orthorhombic TiMoSi2 in Pmn2_1 by WC → density of states within about 0.2 eV of the Fermi level 0.497 states/eV per atom
orthorhombic Ti2HfCN2 in Imm2, (0 1 0) facet, 8.7 Å thick by DFT-PBEsol → calculated band gap 0.00 eV
rocksalt silver monochloride, (0 0 1) facet, 5.5 Å thick by DFT-r2SCAN → surface energy 0.21 J/m2
orthorhombic Ni3Sn in Pmmn by MACE-MPA-0 (machine-learned potential) → volume 12.9 Å³/atom; vs lab value: Ni3Sn (Fm-3m): volume 13.37 Å³/atom (diffraction)
monoclinic KAg3Se2 in C2/m by r2SCAN+rVV10 (remark: doubtful: it includes the strain energy of another functional's geometry) → energy of formation -0.49 eV/atom
monoclinic ordered CsAl0.5Ga0.5S2 in C2 by rev-vdW-DF2 → calculated band gap 3.09 eV
orthorhombic antimony(III) selenide in Pnma, free-standing 2D crystal, 1L by PBE+D4 → calculated smallest direct gap 0.860 eV; vs lab value: bulk Sb2Se3 (Pnma): smallest direct gap 1.22 eV
beta-strontium disilicide, (1 1 0) facet, 10.9 Å thick by PBEsol+D3(BJ) → work function 3.37 eV
HfZrS4 in C2/m by PBE+D3(BJ) → calculated smallest direct gap 0.719 eV
NbWS2Se2 in P3m1, Sb substituting for Nb, 1 in 4 by SCAN (remark: doubtful: it includes the strain energy of another functional's geometry) → substitution energy 4.55 eV
orthorhombic CoNiGeSi in Pmm2 by DFT-PBE → bulk modulus 164 GPa
trigonal ordered In0.75Ga0.25Se in P3m1, Sb on the Se site (Sb_Se) (site 2 of 4), 1 in every 16 substituted by PBE+D3(BJ) → lattice constant a 3.980 Å, lattice constant c 16.66 Å, mean distance from the doped site to its 3 nearest neighbours 2.797 Å, change in volume per atom 0.738 %
tetragonal ordered Sc0.5Al0.5N in P4/mmm, (1 1 0) facet, 4.3 Å thick by DFT-r2SCAN (remark: doubtful: it includes the strain energy of another functional's geometry) → surface energy 1.22 J/m2
triclinic ordered HfSi0.5Ge0.5O4 in P-1 by DFT (LDA) → volume 10.2 Å³/atom
BeBr2 in Ibam, neutral Be interstitial, 30-atom cell by HSE06@PBE → calculated widest gap near the Fermi level 4.714 eV, calculated gap between filled and empty levels 4.714 eV
monoclinic ordered MoS1.25Te0.5Se0.25 in Pm by DFT (LDA) → volume 19.2 Å³/atom
monoclinic ordered Si0.5Ge0.5 in Pm, neutral Si-on-Ge antisite defect (Si_Ge) (site 8 of 8), 32-atom host supercell by DFT-r2SCAN → calculated widest gap near the Fermi level 0.648 eV, calculated gap between filled and empty levels 0.648 eV; vs lab value: Si0.5Ge0.5 (alloy, amorphous): optical gap 1.45 eV (film, hydrogenated a-Si,Ge:H, about 50 at.% Ge, glow discharge, Tauc plot)
hexagonal ordered FeSe0.5Te0.5 in P-6m2, (11-20) facet, 3.9 Å thick by DFT-PBE → net moment 0.76 μB/atom
orthorhombic ordered Al0.75Ga0.25P0.75As0.25 in Amm2 by DFT-PBEsol → energy of formation -0.50 eV/atom
vanadium aluminium carbide MAX phase by DFT-PBEsol → density of states within about 0.2 eV of the Fermi level 0.547 states/eV per atom
orthorhombic TiIrSi2 in Pmc2_1, neutral vacant Si site (Va_Si) (next to 4 Ir, 2 Si and 3 Ti), 32-atom host supercell by DFT-r2SCAN → mean outward shift of the defect site's first shell of neighbours -0.066 Å, largest shift of a host atom 0.406 Å
In2GaP3 in I-4m2, Mg substituting for Ga, under -1% of biaxial strain in the (001) plane (on the ordered crystal's own axes), 1 in 5 by DFT-PBEsol → substitution energy 0.48 eV
clausthalite (lead monoselenide), (0 0 1) facet, 18.6 Å thick by DFT-r2SCAN → calculated smallest direct gap 1.177 eV; vs lab value: bulk PbSe (rocksalt, Fm-3m): smallest direct gap 0.29 eV (300 K)
orthorhombic tantalum(V) oxide in Cmmm, (1 1 0) facet, 11.1 Å thick by SevenNet-0+D3(BJ) (machine-learned potential) → surface energy 0.80 J/m2